Crystal	Symmetry	System	Theory	Remark	Result	experiment
Ag₃Cu₃Pb₂	#25	-	LDA	-	D_calc 11.47 g/cm3; average nearest-neighbor distance 2.663 Å; a-axis lattice constant 4.383 Å; unit-cell edge length b 5.766 Å; c lattice constant 5.318 Å; average nearest-neighbor distance at the 12-coordinate Pb site 2.949 Å	-
Na6GeTe	Pmmm	-	PBE	-	density of states within about 0.2 eV of the Fermi energy 0.271 states/eV per atom	-
alpha-gallium sesquioxide	#167	(0001) plane strained biaxially by -0.5%	GFN1-xTB (tight binding)	-	strain energy 0.481 meV atom⁻¹; average in-plane stress (tensile positive) -1.500 GPa	-
HgMg₂Pt₂Si₂Tl	#156	(0001) plane strained biaxially by +0.8%	PBE	-	V/N 21.0 Å3/atom	-
Si4C3Ge	P63mc	-3% uniaxial strain along [0001]	HSE06	-	calculated minimum vertical band gap 0.420 eV	-
ordered In₀.₂₅Ga₀.₇₅As₀.₅Sb₀.₅	#38	-	PET-OMat-S (machine-learned potential)	-	arithmetic mean of the Voigt and Reuss shear moduli 27.94 GPa; VRH Young's modulus 70.11 GPa; Poisson's ratio (Voigt–Reuss–Hill average) 0.255; Vickers hardness (empirical model) 4.219 GPa; polycrystalline longitudinal elastic wave velocity vl 4.024 km s⁻¹; polycrystalline shear wave velocity 2.308 km s⁻¹	-
CaMnO₂	#12	-	LDA	doubtful	CBM effective mass 1.03 m_e	-
BrClCsIPb	#47	[010], [100] shear strain component = +3%	PBEsol	-	average nearest-neighbor distance 3.142 Å; shortest center-to-vertex distance in the Cl coordination polyhedron 2.802 Å; longest center-to-vertex distance in the Cl coordination polyhedron 2.802 Å	-
2H-tungsten(IV) selenide	-	[1-100], [0001] shear strain component = +4.5%	PBE+D3(BJ)	doubtful	CBM effective mass 0.45 m_e	-
PbSe₃Te₃Zn₅	#156	-	PET-OMAD-S+D3(BJ) (machine-learned potential)	-	V/N 26.2 Å3/atom	-
AlGa₂LuO₆	#146	-	r2SCAN	-	hole effective mass mh* harmonically averaged over directions 2.154 m_e	-
ordered MoS₁.₅Se₀.₅	#8	-	PET-MAD-S 1.6 (machine-learned potential)	doubtful: it includes the strain energy of another functional's geometry	E_form -0.92 eV per atom	-
S₇SeTaW₃	#156	[1-100], [0001] shear strain component = +1.5%	optB88-vdW	-	density of states within about 0.4 eV of the Fermi energy 0.177 states/eV per atom	-
MgMn₂Se₃	#63	(001) plane strained biaxially by +1.5%	PET-OMat-S (machine-learned potential)	-	strain energy 3.189 meV atom⁻¹; average in-plane stress (tensile positive) 1.674 GPa	-
Bi₂Co₃In₂Pd₃	#25	-	PET-OMat-S (machine-learned potential)	-	E_form 0.07 eV per atom	-
ordered SbSBr₀.₂₅I₀.₇₅	#6	ε_[001] = +0.5%, uniaxial	HSE06@PBE	doubtful: the step to a band edge, which was taken from another method's bands, may not hold here	calculated electronic band gap 2.21 eV	-
zirconium nitride fluoride	#216	ε_[001] = -0.5%, uniaxial	PBEsol	-	lowest zone-center optical phonon frequency (negative if imaginary) 261.3 cm-1; average electronic part of the relative permittivity 6.828	-
HfO₆Si₂	#21	-	PBEsol	-	E_form -3.02 eV per atom	-
BN₂Sb	#164	-	HSE06	-	calculated electronic band gap 2.41 eV	-
ScIn3O6	R3	+1.6% biaxial strain in the (0001) plane, other dimensions held	PBE	doubtful	hole effective mass mh* harmonically averaged over directions 2.175 m_e	-
AsGaIn₂Sb₂	#156	-	LDA	-	E_form -0.07 eV per atom	-
hexagonal La2O3	P-3m1	-2% uniaxial strain along [0001]	PET-OMat-S+D3(BJ) (machine-learned potential)	-	V/N 16.0 Å3/atom	unstrained La2O3 (Ia-3): volume 18.62 Å³/atom (diffraction)
ordered CoGa₀.₅Al₀.₅	#123	-	PBE	-	lowest zone-center optical phonon frequency (negative if imaginary) 184.2 cm-1	-
InPS3	C2/m	on the lattice of AgPS3	rev-vdW-DF2	-	CBM effective mass 1.26 m_e	-
bismuth tellurium chloride	-	two-dimensional crystal, +1.6% uniaxial strain along the shortest lattice vector, other dimensions fixed	SCAN	-	calculated electronic band gap 1.89 eV	-
elpasolite Br₆Cs₂NaY	-	-	HSE03	-	calculated minimum vertical band gap 5.255 eV	-
La3VO6	Cmc21	-	r2SCAN	-	magnetic moment per atom 0.20 μB/atom	-
BiNaO₆Zr₂	#123	-	PBE	-	D_calc 5.974 g/cm3; average nearest-neighbor distance 2.230 Å; a-axis lattice constant 4.127 Å; c lattice constant 8.331 Å; average nearest-neighbor distance at the 12-coordinate Na site 3.053 Å	-
Au₅Ba	#191	uniaxially strained by +4.5% along [1-100], zero transverse strain	PBEsol	-	strain energy 11.91 meV atom⁻¹; uniaxial tensile stress (negative in compression) 4.110 GPa	-
SnSi7Ge8	Cm	+2.4% biaxial strain in the (100) plane, other dimensions held	MACE-MPA-0 (machine-learned potential)	-	strain energy 12.64 meV atom⁻¹; average in-plane stress (tensile positive) 3.499 GPa	-
bismuth selenide chloride	#62	under 3 GPa pressure	PBE0@PBE	doubtful: the cell's symmetry or starting geometry may have kept it from a lower structure	calculated minimum vertical band gap 3.167 eV	-
trirubidium antimonide	#194	same cell size and shape as K₃Sb	PBE	-	calculated minimum vertical band gap 0.479 eV	unstrained Rb3Sb (β, Fm-3m): band gap 1.0 eV